GaIn3Se3S in P3m1, +1.5% biaxial strain in (0001), no Poisson relaxation
functional: r2SCAN+D3(BJ)
calculated electronic band gap: 0.6 eV

AgMgSb in P4/nmm, on the lattice of KMgSb
functional: r2SCAN+D4
calculated electronic band gap: 0.2 eV
experiment: unstrained AgMgSb (I-4c2): band gap = 0.16 eV (estimate from experiment)

ZnMgO2 in R-3m
functional: HSEsol
calculated electronic band gap: 4.3 eV
experiment: ZnMgO2 (alloy, P63mc): band gap = 4.5 eV (film)

MoW3O12 in I4mm, +1.6% [001] uniaxial strain
functional: HSE06@PBE
calculated electronic band gap: 2.0 eV

GeS, sheet, -0.75% biaxial strain in its plane
functional: HSE06@PBE
calculated electronic band gap: 2.3 eV

MoWO6 in Amm2
functional: AM05
calculated electronic band gap: 1.6 eV

Al2InSc3N6 in Cm
functional: WC
calculated electronic band gap: 1.2 eV

h-tungsten trioxide in P6/mmm
functional: HSE06@PBE
calculated electronic band gap: 2.2 eV
experiment: WO3 (hexagonal, P6/mmm): optical gap = 3.17 eV (nanostructure, hydrothermal nanosheet film grown with 20% ethanol, UV-Vis Tauc plot)

ZrHfAl4C5 in R3m, +2.4% biaxial strain in (0001), no Poisson relaxation
functional: DFT (PBEsol)
calculated electronic band gap: 0.0 eV

cubic BaCl2 in Fm-3m
functional: r2SCAN+rVV10
calculated electronic band gap: 5.9 eV

AlIn3B2N6 in Cm
functional: r2SCAN meta-GGA
calculated electronic band gap: 0.0 eV

yttrium orthoaluminate in Imma
functional: HSE06@PBE
calculated electronic band gap: 6.3 eV

Sn2Cu3Ag3 in Pm, biaxial ε∥ = +0.8%, (001) plane
functional: DFT (PBEsol)
calculated electronic band gap: 0.0 eV

barium disulfide in C2/c
functional: HSE06 hybrid DFT
calculated electronic band gap: 2.5 eV
experiment: BaS2 (C2/c): optical gap = 2.7 eV (give or take 0.1, taken as an indirect gap, at room temperature, from a Tauc plot of transmittance, on a polycrystalline film)

Te3MoO12 in R-3, biaxial ε∥ = +0.5%, (0001) plane
functional: HSE06@PBE
calculated electronic band gap: 3.2 eV

NbHfN2 in C2
functional: SCAN
calculated electronic band gap: 0.0 eV